Computed values

* Gd2Si2O7 in C2/m: r2SCAN+SOC (remark: doubtful) hole mass (harmonic mean over directions) 1.239 m_e
* La4Se3SCl4 in Pm, +2.4% biaxial strain in the (001) plane: PBEsol lowest optical phonon at the zone centre (negative if imaginary) 51.95 cm⁻¹
* magnesium iron nickel carbide MgFeNi2C in P4/mmm, -0.5% strain applied along the [100] axis: MACE-MPA-0 (machine-learned potential) (remark: without LO-TO splitting) highest zone-center phonon frequency 539 cm⁻¹
* ordered Ga0.4Al0.6Sb in R3m: PET-OMat-S+D3(BJ) (machine-learned potential) mean lattice thermal conductivity at 300 K 25.79 W/(m K), lattice thermal conductivity across the c axis at 300 K 28.39 W/(m K), lattice thermal conductivity along the c axis at 300 K 20.59 W/(m K), mean lattice thermal conductivity at 300 K with a single isotope of each element 26.23 W/(m K)
* Ga2SeTe2 in Cc: r2SCAN hole mass (harmonic mean over directions) 0.440 m_e
* RbGaH4 in F-43m: r2SCAN (remark: without LO-TO splitting) highest zone-center phonon frequency 1868 cm⁻¹
* intermetallic Ru2PtIn in I4/mmm: PBEsol lowest optical phonon at the zone centre (negative if imaginary) 143.4 cm⁻¹, resistivity from phonons at 300 K (in the basal plane) 19.64 μΩ cm, resistivity from phonons at 300 K (along c) 26.46 μΩ cm, electron-phonon coupling constant λ 0.411, electrons' mean free path at 300 K 4.892 nm
* ordered Ba0.5Ca0.5Au in P4/mmm: MS-B86bl formation energy -0.7 eV per atom
* intermetallic Sc3Cu2Zn in P4/mmm, +1% strain applied along the [110] axis: HSE06 volume 18 Å³ per atom
* scandium titanium nitride ScTi2N in Cmmm: r2SCAN electron-phonon coupling constant λ 0.400, electrons' mean free path at 300 K 3.946 nm
* cesium gold fluoride CsAu2F3 in Immm: r2SCAN volume 21 Å³ per atom
* monoclinic Ga2S3 in Cc, +2.4% biaxial strain in the (001) plane: r2SCAN static dielectric constant 9 [experimental value: unstrained Ga2S3 (γ, F-43m): static permittivity = 7.5 (298 K, infrared reflectivity)]
* intermetallic ScTiAg4Al2 in P4/mmm: HSE06 volume 17 Å³ per atom
* Ga2PN in P4/mmm, (001) plane strained biaxially by -1.2%: r2SCAN strain normal to the (001) plane 0.758 %
* RbLiGeF6 in P312: r2SCAN volume 15 Å³ per atom
* magnesium cadmium zinc sulfide Mg2Cd2ZnS5 in I-4m2: PET-MAD-S 1.6 (machine-learned potential) bulk modulus 62 GPa
* yttrium indium arsenide YIn4As5 in I-4m2: PBEsol volume 29 Å³ per atom
* Pb3Hf2O7 in I4/mmm: HSE06 calculated band gap 3.1 eV
* CsGeSe3 in P-1: DSH calculated band gap 2.9 eV
* WO2 in Fm-3m, -1% biaxial strain in the (001) plane: r2SCAN density 12.16 g/cm³, mean distance to the nearest neighbour 2.124 Å, shortest distance from W to its first shell of neighbours 2.124 Å, longest distance from W to its first shell of neighbours 2.124 Å, strain normal to the (001) plane 2.030 % [experimental value: unstrained WO2 (monoclinic, P21/c): density = 10.8 g/cm³ (298 K)]
* Mg2BN2Br in C2/c, pressure: 8 GPa: r2SCAN lattice constant a 9.078 Å, lattice constant b 6.586 Å, lattice constant c 6.044 Å, density 3.363 g/cm³, mean distance to the nearest neighbour 1.773 Å, shortest distance from B to its first shell of neighbours 1.322 Å [experimental value: Mg2BN2Br (C2/c): a = 9.151, b = 6.621, c = 6.476 Å (powder diffraction, on the paper's own axes); Mg2BN2Br (monoclinic) at ambient pressure: density = 3.004 g/cm³ (powder, X-ray density)]
* calcium lithium phosphide CaLiP in P63/mmc: GW (G₀W₀@r2SCAN) calculated band gap 2.6 eV
* barium copper silicide BaCuSi in P-6m2: PBEsol formation energy -0.3 eV per atom
* CuPS in Pnma: HSE06 (remark: doubtful) calculated band gap 0.5 eV
* CsRbNa4Cu2S4 in Cmmm: optB86b-vdW volume 27 Å³ per atom
* intermetallic Hf8Rh2AgAu in I4/mmm: r2SCAN (remark: without LO-TO splitting) highest zone-center phonon frequency 177 cm⁻¹
* intermetallic YSc5Al4 in P4/mmm: PBEsol shear modulus (Hill average) 38.42 GPa, Young's modulus (Hill average) 97.42 GPa, elastic constant C11 89.93 GPa, elastic constant C12 58.72 GPa, elastic constant C13 61.59 GPa, elastic constant C33 85.81 GPa
* In4GaP3Sb2 in R3m, (11-20) plane strained biaxially by +0.8%: PET-OMAD-S (machine-learned potential) energy relative to the unstrained cell 1.067 meV/atom, mean in-plane stress, positive in tension 0.756 GPa
* Na2ZnPbSeS3 in Cm: PBEsol elastic Debye temperature 150.3 K
* SnGeSi in P-3m1, biaxially strained by +4.5% in the (0001) plane, cell otherwise fixed: HLE17 density of states within about 0.2 eV of the Fermi level 0.056 states/eV per atom
* rhombohedral ZnIn2S4 in R3m, +0.5% biaxial strain in the (0001) plane: HSE06+D3 lattice constant a 3.897 Å, lattice constant c 36.68 Å, density 4.370 g/cm³, mean distance to the nearest neighbour 2.435 Å, shortest distance from Zn to its first shell of neighbours 2.303 Å, longest distance from Zn to its first shell of neighbours 2.623 Å [experimental value: unstrained ZnIn2S4 ((III)a layered polytype, R3m): density = 4.38 g/cm³; unstrained ZnIn2S4 (R3m): a = 3.85, c = 37.06 Å (triply primitive hexagonal cell)]
* tungsten vanadium silicide W2VSi6 in Fmmm: HISS density of states within about 0.2 eV of the Fermi level 0.243 states/eV per atom